First-principles data

With PBEsol, we obtain for a two-dimensional (2D) nanosheet of WSe2 (remark: without LO-TO splitting) a highest Γ-point phonon frequency of 308 cm^-1.
With optB88-vdW, we obtain for WC-type NbN [P-6m2, hexagonal] (remark: without LO-TO splitting) a highest Γ-point phonon frequency of 509 cm^-1.
With rigid-ion Morse (force field), we obtain for TiO2 [P4_2/nmc, tetragonal] (at 2 gigapascals) (remark: doubtful: it relaxed to a cell whose proportions differ from the given one's by over 8%; without LO-TO splitting) a highest Γ-point phonon frequency of 770 cm^-1. Measurements on TiO2 (rutile, P42/mnm) at ambient pressure find a highest zone-centre phonon of 826 cm⁻¹ (Raman-active B2g mode).
Calculations on ZrGeO4 [I-4m2] with PBEsol (remark: without LO-TO splitting) yield a highest Γ-point phonon frequency of 717 cm^-1. Measurements on ZrGeO4 (I41/a) find a highest zone-centre phonon of 802 cm⁻¹ (powder, Raman spectroscopy).
With PBE, we obtain for LaB2 [I4/mmm] (remark: without LO-TO splitting) a highest Γ-point phonon frequency of 1086 cm^-1.
Calculations on antiperovskite Ca3PbO with AM05 (remark: without LO-TO splitting) yield a highest Γ-point phonon frequency of 280 cm^-1.
With SevenNet-l3i5 (machine-learned potential), we obtain for Ga3AlPSb3 [P3m1, trigonal] (remark: without LO-TO splitting) a highest Γ-point phonon frequency of 310 cm^-1.
With PET-OMat-S+D3(BJ) (machine-learned potential), we obtain for ordered W0.5Mo0.5Se2 [P-6m2, hexagonal] (remark: without LO-TO splitting) a highest Γ-point phonon frequency of 347 cm^-1.
With PET-OMat-S (machine-learned potential), we obtain for InAl3PSbAs2 [Amm2] (remark: without LO-TO splitting) a highest Γ-point phonon frequency of 359 cm^-1.
With PBE, we obtain for rock-salt NaBr (+2% uniaxial strain parallel to [001]) (remark: without LO-TO splitting) a highest Γ-point phonon frequency of 132 cm^-1. In experiments on NaBr (Fm-3m), the highest zone-centre phonon is 135 cm⁻¹ (film, far-infrared transmission).
Calculations on GaAlPSb [R3m, rhombohedral] with PBEsol (remark: without LO-TO splitting) yield a highest Γ-point phonon frequency of 378 cm^-1.
Calculations on Ga3Al2As3Sb2 [I-4m2, tetragonal] (at 6 gigapascals) with PBE (remark: without LO-TO splitting) yield a highest Γ-point phonon frequency of 380 cm^-1.
Calculations on Ga6SbAs5 [P3m1, trigonal] with MACE-MPA-0+D3(BJ) (machine-learned potential) (remark: without LO-TO splitting) yield a highest Γ-point phonon frequency of 259 cm^-1.
Calculations on BaTe2 [I4/mcm, tetragonal] (+2% (001) biaxial strain, out-of-plane dimension fixed) with r2SCAN (remark: without LO-TO splitting) yield a highest Γ-point phonon frequency of 175 cm^-1.
Calculations on CuBr2 [P-3m1, trigonal] with vdW-DF (remark: without LO-TO splitting) yield a highest Γ-point phonon frequency of 154 cm^-1.
With r2SCAN, we obtain for BaZrO2Se [P4/mmm, tetragonal] (remark: without LO-TO splitting) a highest Γ-point phonon frequency of 334 cm^-1.
With LDA, we obtain for CdI2-type MnI2 (at 8 gigapascals) (remark: not the ground state; without LO-TO splitting) a highest Γ-point phonon frequency of 224 cm^-1.
With MACE-MPA-0 (machine-learned potential), we obtain for InBC [P-6m2, hexagonal] (remark: doubtful: it relaxed to a cell whose proportions differ from the given one's by over 8%; without LO-TO splitting) a highest Γ-point phonon frequency of 778 cm^-1.
Calculations on Ta2AuPd [Pmmm] with MACE-MPA-0 (machine-learned potential) (remark: without LO-TO splitting) yield a highest Γ-point phonon frequency of 168 cm^-1.
With MACE-MPA-0 (machine-learned potential), we obtain for B5AlN5P [P3m1, trigonal] (remark: without LO-TO splitting) a highest Γ-point phonon frequency of 1102 cm^-1.
Calculations on CdSnSi2O7 [C2] with SevenNet-0 (machine-learned potential) (remark: without LO-TO splitting) yield a highest Γ-point phonon frequency of 1028 cm^-1.
With CHGNet 0.3.0 (machine-learned potential), we obtain for a two-dimensional (2D) nanosheet of WTe2 (uniaxially strained in-plane by +1.6%, normal to a shortest lattice vector) (remark: without LO-TO splitting) a highest Γ-point phonon frequency of 185 cm^-1.
Calculations on K3RbNa4Se4 [P-43m, cubic] with PET-OMat-S (machine-learned potential) (remark: without LO-TO splitting) yield a highest Γ-point phonon frequency of 172 cm^-1.
With PET-OMAD-S (machine-learned potential), we obtain for B4PAs2Sb [Pmm2] (remark: without LO-TO splitting) a highest Γ-point phonon frequency of 743 cm^-1.